First-principles data

Task: estimate the DFT-HSE06 result for orthorhombic LaErO3 (space group Pnma).
Answer: formation energy -3.64 eV per atom

Q: What does r²SCAN+rVV10 give for trigonal TmCoI (space group P-3m1)?
A: The density is 7.67 g/cm³, the energy above competing phases is -19 meV/atom and the states at Fermi level is 0.17 per eV per atom.

Task: estimate the DFT-r2SCAN result for rhombohedral Sc2Mn2Fe15 (space group R-3m).
Answer: largest atomic moment 3.57 μB, magnetisation 2.02 T, size of the spin polarisation at Fermi level 60 % and lead of parallel spins over the best other order 48 meV per magnetic atom

Experiment gives MnCu4Sn (F-43m) an ordered moment of 4.7 μB (for Mn, at 22 K, by neutron diffraction).
Task: estimate the DFT-r2SCAN result for cubic MnCu4Sn (space group F-43m).
Answer: largest atomic moment 4.25 μB, magnetisation 0.00 T, size of the spin polarisation at Fermi level 0.00 % and lead of parallel spins over the best other order -54 meV per magnetic atom

Experiment gives PbO2 (β, P42/mnm) an optical gap of 1.7 eV.
Q: What does DFT-r2SCAN give for α-PbO2 (space group Pbcn) (no spin)?
A: The theoretical band gap is 0.00 eV.

Q: What does DFT-r2SCAN give for the (221) surface of Pd3Cu5 (space group Cmmm)?
A: The surface energy is 1.52 J/m².

As measured, Se (P3121) has a density of 4810 kg/m³ (grey) and a cohesive energy of 227.2 kJ/mol, or 2.355 eV per atom (sublimation enthalpy to atoms).
Task: estimate the r²SCAN+rVV10 result for trigonal selenium.
Answer: density 4.88 g/cm³, energy above competing phases 0 meV/atom and cohesive energy 2.70 eV/atom

Q: What does DFT-r2SCAN give for cubic TbMgCo4(111) (space group F-43m)?
A: The surface energy is 1.62 J/m².

Q: What does r²SCAN with spin-orbit coupling give for orthorhombic BiTa2O6F (space group Imma)?
A: The share of Rashba's pattern in the conduction edge's spins in r2SCAN is 0.00 % and the valley splitting of the valence edge in r2SCAN is 0.000 meV.

In experiments on LaGaO3 (Pnma), the band gap is 4.4 eV.
Q: What does evGW0 from r²SCAN give for cubic LaGaO3 (lanthanum gallate) (space group Pm-3m)?
A: The least direct gap by evGW0 is 5.66 eV.

Task: estimate the GW (G0W0 from r²SCAN) result for orthorhombic NaBiHf2O6 (space group Pmn21).
Answer: theoretical band gap 4.90 eV

Task: estimate the DFT-r2SCAN result for orthorhombic SrCaH4 (space group Pnma).
Answer: volume 13.3 Å³ per atom

Task: estimate the diffusion Monte Carlo on cohesion (with LDA's fixed nodes, against r²SCAN+rVV10) result for monoclinic CaSbO2I (space group P21/m).
Answer: correction by diffusion Monte Carlo to the cohesive energy -0.14 eV per atom

Q: What does DFT-r2SCAN give for rhombohedral Ti4MoC4N (space group R-3m)?
A: The bulk modulus is 289 GPa.

Task: estimate the DFT-r2SCAN result for NaBC (space group P63/mmc).
Answer: bulk modulus 144 GPa

Q: What does DFT-r2SCAN give for rock-salt zirconium monoboride?
A: The bulk modulus is 163 GPa.

Q: What does DFT-HSE06 give for orthorhombic Na2MgCl4 (space group Pbam)?
A: The theoretical least direct gap is 6.48 eV.

Task: estimate the DFT-HSE06 result for orthorhombic CsSmMnSe3 (space group Cmcm) (remark: 4f levels left out).
Answer: theoretical band gap 2.88 eV

Q: What does r²SCAN+U give for LiFeGeO4 (space group Imma)?
A: The largest atomic moment is 4.00 μB, the magnetisation is 0.00 T and the lead of parallel spins over the best other order is -12 meV per magnetic atom.

Task: estimate the DFT-HSE06 result for orthorhombic Sr(N3)2 (strontium azide) (space group Fddd).
Answer: net magnetic moment 0.00 μB per atom

Task: estimate the derived from ABINIT (r²SCAN) and from the RPA on formation and cohesion (on r²SCAN's orbitals) result for cubic HfNb3 (space group Fm-3m).
Answer: disagreement between the RPA's formation energy and the functional's 0.003 eV per atom

Q: What does DFT-r2SCAN give for monoclinic Mn5Ga6 (space group C2/m)?
A: The shear modulus is 48 GPa and the Young's modulus is 121 GPa.

Q: What does r²SCAN+rVV10 give for triclinic AgZn3GaS5 (space group P1)?
A: The shear modulus is 29 GPa and the Young's modulus is 77 GPa.

Task: estimate the DFT-r2SCAN result for tetragonal Zr8Ru3Zn (space group P4/mmm).
Answer: shear modulus 60 GPa and Young's modulus 156 GPa